r²SCAN run on KCaScF6 (P-6) (remark: doubtful) finished: hole mass (harmonic mean over directions) = 5.820 m_e
DD-r2SCANH run on YVO4 (I41/amd), -3% biaxial strain in the (001) plane finished: computed band gap = 5.5 eV [measured: YVO4 (I41/amd): optical gap = 3.78 eV (at an unstated temperature, by optical absorption, on a single crystal)]
r²SCAN run on RbAlPH (P63mc), (0001)-plane biaxial strain: +3% finished: energy relative to the unstrained cell = 13.11 meV/atom, mean in-plane stress, positive in tension = 3.079 GPa
GGA-PBEsol run on NbHf5C6 (P-3m1) finished: formation energy = -1.0 eV/atom
PET-OMat-S (machine-learned potential) run on V3Mo3Au2 (R32) finished: formation energy = 0.0 eV/atom
LAK run on TaAu4 (I4/m) finished: volume = 18 Å³/atom
PET-OMat-S (machine-learned potential) run on Zr2Te (P63/mmc) finished: lowest optical phonon at the zone centre (negative if imaginary) = 70.63 cm⁻¹
SCAN0 run on Ca6Se5 (C2/m) finished: computed band gap = 1.8 eV
HSE run on 2-MnP4, +2% biaxial strain parallel to (010), zero out-of-plane strain finished: mean distance to the nearest neighbour = 2.220 Å, shortest distance from P to its first shell of neighbours = 2.201 Å, longest distance from P to its first shell of neighbours = 2.362 Å
rev-vdW-DF2 run on Te2As2S (R-3m) finished: elastic constant C33 = 39.63 GPa, elastic constant C44 = 18.81 GPa, Poisson's ratio (Hill average) = 0.233
GGA-PBEsol run on Cs2Ac2SeS3 (Pm) finished: formation energy = -1.9 eV/atom
EAM (force field) run on alpha-Ti (P63/mmc) finished: volume = 18 Å³/atom [measured: volume = 17.64 Å³/atom (diffraction)]
DFT-LDA run on AgAlSiTeSe3 (P1) (remark: doubtful) finished: hole mass (harmonic mean over directions) = 1.349 m_e
GGA-PBEsol run on RuAl2 (P4/mmm) finished: density of states within about 0.4 eV of the Fermi level = 0.400 states/eV per atom, highest zone-centre vibration of the computed cell = 415.1 cm⁻¹
MACE-MPA-0 (machine-learned potential) run on MoRh2Cu (I4/mmm) finished: volume = 14 Å³/atom
G0W0+BSE run on MgZnGe2O6 (C2/c) finished: refractive index at 589 nm with excitons = 1.836